{"formula": "antiperovskite Sc3InC", "sg": "No. 221", "xc": "GGA-PBEsol", "Poisson's ratio (Hill average)": 0.174, "longitudinal speed of sound in a polycrystal [km/s]": 6.845, "transverse speed of sound in a polycrystal [km/s]": 4.299, "elastic Debye temperature [K]": 534.8}
{"formula": "cubic perovskite CsHgF3", "xc": "GGA-PBEsol", "Poisson's ratio (Hill average)": 0.363, "longitudinal speed of sound in a polycrystal [km/s]": 3.487, "transverse speed of sound in a polycrystal [km/s]": 1.617, "elastic Debye temperature [K]": 202.5}
{"formula": "zincblende MgSe", "sg": "No. 216", "xc": "PET-OMAD-S (machine-learned potential)", "Poisson's ratio (Hill average)": 0.385, "longitudinal speed of sound in a polycrystal [km/s]": 4.242, "transverse speed of sound in a polycrystal [km/s]": 1.838, "elastic Debye temperature [K]": 208.2}
{"formula": "B1 RbBr", "case": "4.5 GPa", "xc": "GGA-PBEsol", "Poisson's ratio (Hill average)": 0.385, "measured": "RbBr (rock salt, Fm-3m) at ambient pressure: Poisson's ratio = 0.297 (single crystal, 300 K, Hill average of measured single-crystal constants, ultrasonic pulse)"}
{"formula": "CdTe", "case": "-1.2% (001) biaxial strain", "xc": "GGA-PBEsol", "Poisson's ratio (Hill average)": 0.354, "longitudinal speed of sound in a polycrystal [km/s]": 3.235, "transverse speed of sound in a polycrystal [km/s]": 1.537, "elastic Debye temperature [K]": 159.0, "measured": "unstrained CdTe (F-43m): Poisson's ratio = 0.4; unstrained CdTe (zincblende, F-43m): longitudinal speed of sound = 3.35 km/s, transverse speed of sound = 1.7 km/s (300 K), Debye temperature = 160 K (calorimetric, low-temperature limit)"}
{"formula": "antifluorite Na2S", "xc": "GGA-PBE", "Poisson's ratio (Hill average)": 0.236, "longitudinal speed of sound in a polycrystal [km/s]": 5.339, "transverse speed of sound in a polycrystal [km/s]": 3.138, "elastic Debye temperature [K]": 360.5}
{"formula": "Ag", "xc": "GGA-PBE", "Poisson's ratio (Hill average)": 0.361, "longitudinal speed of sound in a polycrystal [km/s]": 3.573, "transverse speed of sound in a polycrystal [km/s]": 1.665, "elastic Debye temperature [K]": 213.7, "measured": "Poisson's ratio = 0.367 (fcc), longitudinal speed of sound = 3650 m/s (298 K), transverse speed of sound = 1.6 km/s (0.99 fine), Debye temperature = 210 K (fcc, at T near the Debye temperature, x-ray diffraction)"}
{"formula": "K2Te", "sg": "Fm-3m", "case": "at 3 GPa", "xc": "GGA-PBEsol", "Poisson's ratio (Hill average)": 0.398, "longitudinal speed of sound in a polycrystal [km/s]": 3.401, "transverse speed of sound in a polycrystal [km/s]": 1.402, "elastic Debye temperature [K]": 140.7}
{"formula": "rock-salt CaO", "sg": "Fm-3m", "xc": "GGA-PBEsol", "Poisson's ratio (Hill average)": 0.219, "longitudinal speed of sound in a polycrystal [km/s]": 8.069, "transverse speed of sound in a polycrystal [km/s]": 4.841, "elastic Debye temperature [K]": 667.7, "measured": "Poisson's ratio = 0.21 (300 K, isotropic average from elastic moduli), longitudinal speed of sound = 8.12 km/s (rock salt, polycrystal), transverse speed of sound = 4.812 km/s (lime, polycrystal, 298 K, 98% dense, ultrasonic interferometry), Debye temperature = 654 K (lime, polycrystal, 298 K, from elastic constants, 98% dense)"}
{"formula": "half-Heusler ZrNiSn", "sg": "F-43m", "xc": "GGA-PBEsol", "Poisson's ratio (Hill average)": 0.253, "longitudinal speed of sound in a polycrystal [km/s]": 5.495, "transverse speed of sound in a polycrystal [km/s]": 3.159, "elastic Debye temperature [K]": 393.9, "measured": "Poisson's ratio = 0.249 (half-Heusler, polycrystal, hot-pressed), Debye temperature = 398 K (from elastic constants, speeds of sound)"}
{"formula": "rocksalt PbSe", "xc": "GGA-PBEsol", "Poisson's ratio (Hill average)": 0.263, "longitudinal speed of sound in a polycrystal [km/s]": 3.358, "transverse speed of sound in a polycrystal [km/s]": 1.904, "elastic Debye temperature [K]": 206.6, "measured": "Poisson's ratio = 0.291 (isotropic average of measured elastic constants), longitudinal speed of sound = 3200 m/s (300 K, ultrasonic pulse-echo), transverse speed of sound = 1760 m/s, or 1.76 km/s (NaCl type), Debye temperature = 138 K (cubic, single crystal)"}
{"formula": "zincblende ZnS", "xc": "GGA-PBE", "Poisson's ratio (Hill average)": 0.293, "longitudinal speed of sound in a polycrystal [km/s]": 5.295, "transverse speed of sound in a polycrystal [km/s]": 2.866, "elastic Debye temperature [K]": 349.7, "measured": "Poisson's ratio = 0.32 (295 K, Voigt-Reuss-Hill average of measured elastic constants), longitudinal speed of sound = 5.51 km/s (β), transverse speed of sound = 2.56 km/s (sphalerite, mean value for mineral), Debye temperature = 315 K (zincblende)"}
{"formula": "GaAs", "xc": "GGA-PBEsol", "Poisson's ratio (Hill average)": 0.245, "Vickers hardness (empirical estimate) [GPa]": 6.485, "longitudinal speed of sound in a polycrystal [km/s]": 4.903, "transverse speed of sound in a polycrystal [km/s]": 2.850, "elastic Debye temperature [K]": 332.4, "measured": "Poisson's ratio = 0.24, microindentation hardness = 721 kgf/mm² (zinc blende, 20 g load, PMT-3 microhardness tester), longitudinal speed of sound = 5.2 km/s (293 K), transverse speed of sound = 3.35 km/s (single crystal, 300 K, piezoelectrically active shear mode), Debye temperature = 347 K (calorimetric, heat capacity from 1 to 30 K)"}
{"formula": "TiPtSi", "sg": "No. 216", "xc": "GGA-PBEsol", "Poisson's ratio (Hill average)": 0.320, "longitudinal speed of sound in a polycrystal [km/s]": 5.555, "transverse speed of sound in a polycrystal [km/s]": 2.859, "elastic Debye temperature [K]": 373.7}
{"formula": "NaCl-type CsF", "xc": "GGA-PBEsol", "Poisson's ratio (Hill average)": 0.316, "longitudinal speed of sound in a polycrystal [km/s]": 2.918, "transverse speed of sound in a polycrystal [km/s]": 1.515, "elastic Debye temperature [K]": 169.4, "measured": "Poisson's ratio = 0.318 (Voigt-Reuss-Hill average of Haussühl's measured elastic constants), Debye temperature = 245 K"}
{"formula": "rocksalt SrTe", "sg": "No. 225", "xc": "DFT-LDA", "Poisson's ratio (Hill average)": 0.249, "longitudinal speed of sound in a polycrystal [km/s]": 3.719, "transverse speed of sound in a polycrystal [km/s]": 2.150, "elastic Debye temperature [K]": 217.8}
{"formula": "PtAg3", "sg": "No. 47", "xc": "GGA-PBEsol", "Poisson's ratio (Hill average)": 0.368, "longitudinal speed of sound in a polycrystal [km/s]": 3.986, "transverse speed of sound in a polycrystal [km/s]": 1.824, "elastic Debye temperature [K]": 242.3}
{"formula": "Nb3Sb", "sg": "Pm-3n", "xc": "PET-OMAD-S (machine-learned potential)", "Poisson's ratio (Hill average)": 0.286, "longitudinal speed of sound in a polycrystal [km/s]": 5.467, "transverse speed of sound in a polycrystal [km/s]": 2.995, "elastic Debye temperature [K]": 379.5, "measured": "Debye temperature = 345 K (by calorimetry)"}
{"formula": "zincblende BeSe", "xc": "PET-OMAD-S (machine-learned potential)", "Poisson's ratio (Hill average)": 0.224, "longitudinal speed of sound in a polycrystal [km/s]": 5.774, "transverse speed of sound in a polycrystal [km/s]": 3.444, "elastic Debye temperature [K]": 442.3}
{"formula": "zincblende MgS", "xc": "GGA-PBEsol", "Poisson's ratio (Hill average)": 0.359, "longitudinal speed of sound in a polycrystal [km/s]": 6.313, "transverse speed of sound in a polycrystal [km/s]": 2.962, "elastic Debye temperature [K]": 351.5}
{"formula": "hexagonal Li3P", "case": "-1% (11-20) biaxial strain", "xc": "GGA-PBEsol", "Poisson's ratio (Hill average)": 0.170, "longitudinal speed of sound in a polycrystal [km/s]": 7.827, "transverse speed of sound in a polycrystal [km/s]": 4.935, "elastic Debye temperature [K]": 670.0}
{"formula": "rock-salt InP", "sg": "Fm-3m", "xc": "GGA-PBEsol", "Poisson's ratio (Hill average)": 0.302, "longitudinal speed of sound in a polycrystal [km/s]": 4.798, "transverse speed of sound in a polycrystal [km/s]": 2.555, "elastic Debye temperature [K]": 311.4, "measured": "InP (F-43m): Poisson's ratio = 0.36, longitudinal speed of sound = 5.13 km/s; InP (zincblende, F-43m): transverse speed of sound = 3.103 km/s (300 K, one of two shear modes), Debye temperature = 321 K (0 K)"}
{"formula": "cubic BaF2", "sg": "Fm-3m", "xc": "GGA-PBEsol", "Poisson's ratio (Hill average)": 0.317, "longitudinal speed of sound in a polycrystal [km/s]": 4.384, "transverse speed of sound in a polycrystal [km/s]": 2.271, "elastic Debye temperature [K]": 282.6, "measured": "Poisson's ratio = 0.309 (298 K, adiabatic, Hill average of single-crystal elastic constants, ultrasonic), longitudinal speed of sound = 4.342 km/s (fluorite, 298 K, Hill average, pulse superposition), transverse speed of sound = 2.284 km/s (fluorite, 298 K, Hill average, pulse superposition), Debye temperature = 282 K (from elastic constants, ultrasonic elastic constants at low temperature)"}
{"formula": "MgZnO2", "sg": "No. 115", "case": "-1% (100) biaxial strain", "xc": "GGA-PBEsol", "Poisson's ratio (Hill average)": 0.366, "longitudinal speed of sound in a polycrystal [km/s]": 6.678, "transverse speed of sound in a polycrystal [km/s]": 3.072, "elastic Debye temperature [K]": 454.2}